Within GGA-PBE, CoMnOS (space group #8) (uniaxial strain ∥ [010]: +2%, transverse dimensions constant) is found to have a magnetic moment of 0.0 μB/atom.
CdN2 (space group #33) was studied in vdW-DF-C09, where its volume equals 12 Å³/atom.
RuCo3NiSi10 (space group Cm) (+2% uniaxial strain along [010]) was studied in r2SCAN meta-GGA, where its longest distance from Ru to its first shell of neighbours equals 2.436 Å and its mean transverse strain equals -0.647 %.
ZrHfSrBaO6 (space group #166) was studied in GGA-PBEsol, where its electron effective mass equals 0.47 m_e.
cubic AlLaO3 (space group #221) (biaxial ε∥ = -1%, (111) plane) was studied in RPBE+D3, where its energy relative to the unstrained cell equals 3.282 meV/atom and its mean in-plane stress, positive in tension equals -4.512 GPa.
Within GGA-PBEsol, NaLi2CuS2 (space group P-6m2) is found to have a formation energy of -0.7 eV/atom.
Within PBE+D3(BJ), AlGa2NP2 (space group #44) is found to have a formation energy of -0.5 eV/atom.
Within CHGNet 0.3.0 (machine-learned potential), Sc2Cu2S3Se (space group #5) (uniaxially strained by -3% along [100]) (remark: doubtful: it relaxed to a cell whose proportions differ from the given one's by over 8%) is found to have an energy relative to the unstrained cell of 0.620 meV/atom and a uniaxial stress, positive in tension of -0.423 GPa.
NiPb2F6 (space group #64) was studied in PBE+U, where its magnetic moment equals 0.2 μB/atom.
In2Ga3P5 (space group #160) was studied in PET-OMAD-S (machine-learned potential), where its lowest optical phonon at the zone centre (negative if imaginary) equals 40.16 cm⁻¹.
alpha-Li3N was studied in HSE06@PBE, where its theoretical smallest direct gap equals 2.246 eV.
Ga2InScO6 (space group #146) (at 3 GPa) was studied in GGA-PBE, where its hole mass (harmonic mean over directions) equals 1.898 m_e.
Within r2SCAN meta-GGA, wurtzite InSb (uniaxially strained by +1.5% along [1-100]) is found to have a lattice constant c of 7.599 Å, a density of 5.529 g/cm³, a mean distance to the nearest neighbour of 2.843 Å, a shortest distance from In to its first shell of neighbours of 2.843 Å, a longest distance from In to its first shell of neighbours of 2.853 Å and a mean transverse strain of -0.341 %. Experimentally, InSb (P63mc) has a = 4.571, c = 7.522 Å (nanostructure, X-ray diffraction). Experimentally, unstrained InSb (zincblende, F-43m) has a density of 5780 kg/m³, or 5.78 g/cm³ (298 K).
orthorhombic ZnGeN2 (+4.5% [001]/[010] shear strain) was studied in GGA-PBE, where its electron effective mass equals 0.19 m_e.
Within GGA-PBEsol, MoVTaO8 (space group #8) (biaxial ε∥ = -0.75%, (010) plane) is found to have a lattice constant a of 19.79 Å, a lattice constant b of 3.756 Å, a lattice constant c of 3.878 Å, a density of 5.253 g/cm³, a mean distance to the nearest neighbour of 1.791 Å and a shortest distance from Ta to its first shell of neighbours of 1.865 Å.
AlCu (space group R-3m) was studied in GGA-PBEsol, where its density of states within about 0.2 eV of the Fermi level equals 0.308 states/eV per atom and its mean Fermi velocity equals 9.626 10⁵ m/s.
Cu2GeTe3 (space group #44) (biaxial ε∥ = -2%, (100) plane) was studied in GGA-PBEsol, where its longest distance from Ge to its first shell of neighbours equals 2.689 Å and its strain normal to the (100) plane equals 2.018 %.
Within RPBE, Pb2BaS3 (space group #164) (remark: doubtful) is found to have a hole mass (harmonic mean over directions) of 0.274 m_e.
Within DFT-LDA, Se (space group P3121) (+1.5% biaxial strain in the (0001) plane, other dimensions held) is found to have an electron effective mass of 0.10 m_e.
Within GGA-PBE, Fe4Ca2Sr2Ge3 (space group #63) is found to have a volume of 22 Å³/atom.
Within rigid-ion Morse (force field), ZnLi6O4 (space group #137) (remark: without LO-TO splitting) is found to have a highest zone-center phonon of 736 cm-1.
Within SevenNet-l3i5 (machine-learned potential), NbHfNO3 (space group #4) (-1.5% (001) biaxial strain, out-of-plane dimension fixed) is found to have an energy relative to the unstrained cell of 8.079 meV/atom and a mean in-plane stress, positive in tension of -7.800 GPa.
SnSi3 (space group Fmm2) was studied in LAK, where its theoretical band gap equals 0.6 eV.
Within PET-OMat-S (machine-learned potential), In3AlN2As2 (space group #6) (uniaxially strained by -1.5% along [100]) is found to have a volume of 20 Å³/atom.